Simulation summary

Na3NbS2Se2 (Cmm2) (using the Ag3NbS2Se2 cell parameters) was studied in RS-DDH, where its theoretical bandgap energy equals 4.0 eV.
SnAu2Br8 (P-1) was studied in r2SCAN+D3(BJ), where its heat of formation equals -0.5 eV per atom.
Within HSE06+D3(BJ), monoclinic CBr4 (C2/c) (at 4 GPa) is found to have a mean atomic volume of 23 Å^3/atom. In experiments on CBr4 (C2/c) at ambient pressure, the volume is 31.88 Å³/atom (diffraction).
Within PET-OMAD-S (machine-learned potential), TiNbSi2As2 (P4mm) is found to have a lowest optical phonon frequency at Γ (imaginary shown as negative) of 115.5 1/cm.
SrSiCl6 (Fm-3m) was studied in DFT-PBEsol, where its heat of formation equals -1.5 eV per atom.
Within DFT-HSE06, HfCu4Cd (F-43m) is found to have a Voigt-Reuss-Hill Poisson ratio ν_VRH of 0.270, a polycrystalline P-wave velocity of 4.616 km s⁻¹, a transverse elastic wave velocity in the polycrystal of 2.593 km s⁻¹ and a Debye temperature Θ_D from the average sound velocity of 352.3 K.
AgAuZnSiS4 (I-4) (+1% (001) biaxial strain) was studied in B1WC, where its theoretical bandgap energy equals 1.8 eV.
Cr3C2 (P4/mbm) was studied in DFT (LDA), where its D(E) averaged from about 0.2 eV below to about 0.2 eV above E_F equals 0.940 states/eV per atom.
Within DFT-r2SCAN, InSbH6 (Fm-3m) is found to have a ρ_calc of 3.340 g/cm³, an average nearest-neighbor distance of 1.938 Å, a cell length a of 7.844 Å and an average distance from the H site to its 2 nearest neighbors of 1.961 Å.
Sr2Cu2HgO2Se2 (I4/mmm) was studied in DFT-HSE06, where its theoretical bandgap energy equals 0.0 eV.
MgY2SiO6 (R-3) was studied in DFT-r2SCAN, where its m_e* equals 1.24 m0.
Within SevenNet-l3i5 (machine-learned potential), Ca6IrO (P-31m) is found to have a compression modulus of 32 GPa.
Within MACE-MPA-0 (machine-learned potential), W6Mo3Cr3C7N5 (P1) (+1% (001) biaxial strain) is found to have a mean atomic volume of 10 Å^3/atom.
Ta4RuAu (P4/mmm) was studied in DFT-r2SCAN, where its theoretical bandgap energy equals 0.0 eV.
Within PBEsol+D3, C2H6S2 (P212121) (+3% shear strain between [100] and [010]) is found to have a directionally averaged hole effective mass (harmonic mean) of 3.785 m0.
Pb2HgSnS4 (R-3m) was studied in SCAN, where its m_e* equals 0.24 m0.
Cd6BeS3Te4 (R3m) (pressure: 2 GPa) was studied in PET-OMat-S (machine-learned potential), where its mean atomic volume equals 29 Å^3/atom.
Within PBEsol+DMFT, ZrFe6P4 (P-6m2) is found to have a largest long-lived d-shell local moment in the paramagnetic state of 0.270 μB, a largest equal-time local magnetic moment of any d shell of 1.694 μB and a quasiparticle mass enhancement of 1.401.
Within MS2, Hg3PbS2Se2 (Cmm2) is found to have a mean atomic volume of 28 Å^3/atom.
Within optB88-vdW, W2NbS5Te (P3m1) is found to have a heat of formation of -0.9 eV per atom.
Within HSE12s, Cu4PdSn (C2) is found to have a mean atomic volume of 14 Å^3/atom.
Within DFT-r2SCAN, an atomically thin sheet of Sb2S3 (uniaxial strain ε_xx = -0.8%, x ∥ shortest lattice vector) is found to have an in-plane transverse strain of 0.571 %.
Within BLYP, Tl2NbSCl5 (I4mm) is found to have a directionally averaged hole effective mass (harmonic mean) of 3.324 m0.
Within PET-MAD-S 1.6 (machine-learned potential), IrHgS4 (P2/m) is found to have a heat of formation of -0.3 eV per atom.